Calculated properties

* orthorhombic perovskite copper(II) selenite: PBEsol+SOC maximum local spin moment 0.578 μ_B, maximum absolute local orbital moment 0.057 μ_B; vs experiment: CuSeO3 (monoclinic, P21/c): ordered moment = 0.73 μB (for Cu, 1.5 K, neutron diffraction)
* orthorhombic As2Ga3P in C2221: HSE ΔEf -0.48 eV per atom
* monoclinic Ca3Ga4Si2 in C2/m: PET-MAD-S 1.6 (machine-learned potential) volume 21.8 Å³/atom
* Nb2Co2In in P4/mbm, (100) surface, 14.0 Å film: r²SCAN+rVV10 surface energy γ 2.58 J/m^2
* tetragonal La2Sb2Y in P4/mbm, Ga_Sb center, 1 of 16 replaced: r²SCAN energy of substitution 1.36 eV
* orthorhombic MgPd3Sr3 in Cmcm: r²SCAN ΔEf -0.59 eV per atom
* SSeZr, nanosheet: GGA-PBEsol (remark: doubtful) conduction band minimum below the vacuum level 5.18 eV
* monoclinic Al3B5N5P3 in Cm: rVV10 lowest optical-branch frequency at the BZ center (negative for an imaginary mode) 81.69 cm^-1
* hexagonal NiPo (nickel polonide) in P63/mmc, (10-10)-oriented surface, 7.2 Å thick film: HSE12s (remark: doubtful) DOS near EF (about ±0.2 eV) 0.337 states/eV per atom
* monoclinic GaGeMg2 in P21/m: PET-MAD-S 1.6 (machine-learned potential) (remark: without LO-TO splitting) top zone-centre optical mode 287 cm^-1
* monoclinic GeScTe3 in P21/m, nanosheet, 2-layer: HSE calculated electronic band gap 0.00 eV
* MgAg2SiTe4 in I-42m, (100) surface, 12.6 Å film: GGA-PBEsol ionization potential 5.42 eV
* rhombohedral Al6GaN3P4 in R3m, Ga_Al^{0} center (site 5 of 6), periodic cell with 42 atoms: r²SCAN calculated highest occupied to lowest unoccupied eigenvalue gap 0.000 eV
* tetragonal InBi (indium bismuthide) in P4/nmm, Hf_In center, 1 of 16 replaced: optB88-vdW DOS near EF (about ±0.4 eV) 0.333 states/eV per atom
* trigonal CoCu2Ni3 in P3m1: PET-OMat-S (machine-learned potential) volume 11.1 Å³/atom
* Mn2CoSb in F-43m, (110) surface, 8.3 Å film: SCAN+rVV10 (remark: doubtful: it includes the strain energy of another functional's geometry) surface energy γ 1.38 J/m^2